Compound  Symmetry  System  measured  Method  Remark  Result
monoclinic SrSeBr  P2$_{1}$/c, #14  -  -  an independent-particle absorption spectrum (r²SCAN, shifted to HSE06's gap)  by direct transitions alone, 0.49 eV above the indirect gap  threshold energy hν for an absorption coefficient of 1 per micron 2.26 eV
1T-cobalt ditelluride  -  -  CoTe2 (Pnnm): volume 21.60 Å³/atom (diffraction)  r²SCAN+rVV10  -  atomic volume 22.5 Å^3/atom
vacancy-ordered double perovskite cesium hexaiodotellurate(IV)  -  temperature: 300  -  PET-OMAD, anharmonic (SCPH), static frequency at 300 K (on a structure that the potential relaxed and DFT didn't)  -  static frequency of the lowest Γ-point optical phonon at 300 K from SCPH with a machine-learned potential 16 cm^-1
tetragonal Rh$_{2}$AgH$_{2}$  I4/mmm, #139  -  -  r2SCAN  -  atomic volume 10.0 Å^3/atom
rhombohedral SnI$_{3}$F  R3m, #160  -  -  r²SCAN+rVV10  -  enthalpy of formation -0.95 eV/atom
YZrSb  I4/mmm  -  -  r²SCAN+rVV10  -  atomic volume 25.1 Å^3/atom
orthorhombic CsTh$_{2}$S$_{6}$  Imm2, #44  -  -  r²SCAN+rVV10  -  enthalpy of formation -1.82 eV/atom
tetragonal Ti$_{5}$Tc$_{2}$Zn  P4/mmm, #123  -  -  isotropic Eliashberg theory in PBEsol  -  superconducting transition temperature from isotropic Eliashberg theory 5.2 K
RbZn2PPo  I4mm  -  -  r2SCAN  -  theoretical density 5.61 g/cm^3; energy relative to competing phases 53 meV atom⁻¹; atomization energy per atom 2.38 eV/atom
monoclinic indium(II) selenide  C2/m, #12  -  -  DD-r²SCANH with spin-orbit coupling  -  DD-r2SCANH minimum direct gap minus fundamental gap 0.31 eV
monoclinic MgAs$_{2}$O$_{4}$  P2$_{1}$/c, #14  -  -  r2SCAN  -  enthalpy of formation -1.78 eV/atom
orthorhombic NaSnTeI  Pmm2, #25  -  -  HSE06 with spin-orbit coupling  -  offset of the lowest direct bandgap above the fundamental bandgap (HSE06 hybrid functional with spin–orbit interaction) 0.00 eV; SOC-induced band gap narrowing (HSE06) 0.22 eV
monoclinic AgHgAuS$_{2}$  P2$_{1}$/m, #11  -  -  r²SCAN+rVV10  -  net spin moment 0.00 μ_B/atom
rhombohedral trizirconium tetranitride  R$\bar{3}$m, #166  -  -  r²SCAN+rVV10  -  lowest optical phonon frequency at Γ 85 cm^-1; highest Γ-point phonon frequency including LO–TO splitting 778 cm^-1; mean infrared-active phonon frequency 153 cm^-1
tetragonal lead tetrafluoroberyllate  I$\bar{4}$2m, #121  -  -  r²SCAN+rVV10  -  enthalpy of formation -3.07 eV/atom
tetragonal YBi$_{2}$O$_{4}$Cl  P4/mmm, #123  -  -  r2SCAN  -  theoretical density 7.52 g/cm^3; energy relative to competing phases -78 meV atom⁻¹; atomization energy per atom 4.90 eV/atom